How well do first-principles methods describe Rb2KVF6 (Fm-3m)?

### Volume
| source | value | notes |
|---|---|---|
| expt. | 17.36 Å³/atom | diffraction |
| CHGNet 0.3.0 (machine-learned potential) | 18.6 Å³/atom | calculated |
| WC | 17.29 Å³/atom | calculated |
| SevenNet-0 (machine-learned potential) | 18.48 Å³/atom | calculated |
| DFT (PBEsol) | 17.3 Å³/atom | calculated |
| PET-OMat-S (machine-learned potential) | 18.58 Å³/atom | calculated |
| DFT-LDA | 16.14 Å³/atom | calculated |
| r²SCAN+U | 17.48 Å³/atom | calculated |
| DFT (PBE) | 17.88 Å³/atom | calculated |

### Density
| source | value | notes |
|---|---|---|
| expt. | 3.59 g/cm³ | elpasolite, powder |
| r²SCAN+U | 3.56 g/cm³ | calculated |
| DFT (PBEsol) | 3.6 g/cm³ | calculated |

### Lattice constant a
| source | value | notes |
|---|---|---|
| expt. | 8.855 Å | elpasolite, powder diffraction |
| DFT (PBEsol) | 8.845 Å | calculated |